triclinic GaAuTe₂ (space group P1), under biaxial strain of -0.5% in the (001) plane by r2SCAN+D3(BJ) (remark: without LO-TO splitting) => ω_max(Γ) 243 1/cm
orthorhombic YLaTe₂N₆ (space group Amm2) by DFT (PBEsol) => volume per atom 15.1 Å³/atom
tetragonal AuRaSF (space group P4/nmm) by MS-PBEl => formation energy per atom -1.74 eV/atom
tetragonal AgCo₂MnN (space group P4/mmm) by r2SCAN+rVV10 => D(E) averaged from about 0.2 eV below to about 0.2 eV above EF 0.540 states/eV per atom, spin polarization around the Fermi energy -62.02 %, largest on-site spin moment 3.362 μ_B
Ba4Te3Se (space group Pm-3m) by HSE12 => volume per atom 41.8 Å³/atom
MnNi7 (space group Fm-3m) by HSE06 hybrid DFT => D(E) averaged from about 0.2 eV below to about 0.2 eV above EF 0.361 states/eV per atom, spin polarization around the Fermi energy -31.30 %, largest on-site spin moment 3.924 μ_B
monoclinic CoBaS₂O₈ (space group C2/m) by HSE06 hybrid DFT => largest on-site spin moment 2.724 μ_B
trigonal germanium ditelluride (space group P-3m1) by HSE06 hybrid DFT (remark: without LO-TO splitting) => ω_max(Γ) 164 1/cm
trigonal Cd₃Mg₃S₄Te₂ (space group P3m1) by MACE-MPA-0 (machine-learned potential) => lowest zone-center optical phonon frequency (negative if imaginary) 23.48 1/cm
orthorhombic Na₂SICl₃Br₂ (space group Fmm2) by r2SCAN meta-GGA => volume per atom 30.2 Å³/atom
trigonal Sn₃Ni₂ (space group P-3m1), using the Ni₂In₃ cell parameters by r2SCAN meta-GGA (remark: without LO-TO splitting) => ω_max(Γ) 191 1/cm
HfGaAl (space group P-6m2) by HSE06 hybrid DFT (remark: doubtful: it includes the strain energy of another functional's geometry) => formation energy per atom -0.37 eV/atom
monoclinic AgNaAsCl₆ (space group C2) by DFT (PBEsol) => VRH shear modulus G 5.78 GPa, aggregate Young's modulus Y (VRH) 15.46 GPa, Voigt-Reuss-Hill Poisson ratio ν_VRH 0.337, polycrystalline longitudinal elastic wave velocity vl 2.772 km/s, polycrystalline shear wave velocity 1.374 km/s, Debye characteristic temperature from elastic data 156.6 K
trigonal scandium(III) telluride (space group P-3m1) by HSE06+D3(BJ) => computed direct band gap 1.929 eV
monoclinic Hg₂Te₂Se₃S (space group Cm), under biaxial strain of -0.75% in the (001) plane by HSE06+D3(BJ) => lowest zone-center optical phonon frequency (negative if imaginary) -58.80 1/cm
orthorhombic SnZnZrAg (space group Pmmm) by DFT (PBEsol) (remark: without LO-TO splitting) => ω_max(Γ) 225 1/cm
Sc2HfO5 (space group C2/c), on the lattice of Lu2HfO5 by DFT (PBEsol) (remark: without LO-TO splitting) => ω_max(Γ) 650 1/cm
cubic FeCe₃N (space group Pm-3m) by MACE-MPA-0 (machine-learned potential) (remark: not the ground state) => formation energy per atom -0.38 eV/atom
rhombohedral LuK₃Br₆ (space group R3) by DFT (PBEsol) => C33 14.63 GPa, C44 6.63 GPa, Voigt-Reuss-Hill Poisson ratio ν_VRH 0.344, polycrystalline longitudinal elastic wave velocity vl 2.425 km/s, polycrystalline shear wave velocity 1.182 km/s, Debye characteristic temperature from elastic data 119.1 K
tetragonal magnesium indium selenide (space group I422) by PET-OMat-S (machine-learned potential) => formation energy per atom -0.52 eV/atom
tetragonal CoSrSi₆ (space group P4/mmm) by DFT (PBEsol) => bulk modulus B0 103 GPa
HfTiPd4Al2 (space group P-6m2) by r2SCAN+SOC => D(E) averaged from about 0.2 eV below to about 0.2 eV above EF 0.618 states/eV per atom
tetragonal Pb₂SnCGe₂ (space group I-4m2), sheared by +1.8% between the [001] and [110] axes by r2SCAN meta-GGA => D(E) averaged from about 0.2 eV below to about 0.2 eV above EF 0.234 states/eV per atom, strain energy 0.971 meV atom⁻¹, shear stress component 0.652 GPa
orthorhombic Au₂LaSi₂ (space group Fmmm) by DFT (PBEsol) => volume per atom 19.1 Å³/atom; vs expt.: Au2LaSi2 (I4/mmm): volume 19.15 Å³/atom (diffraction)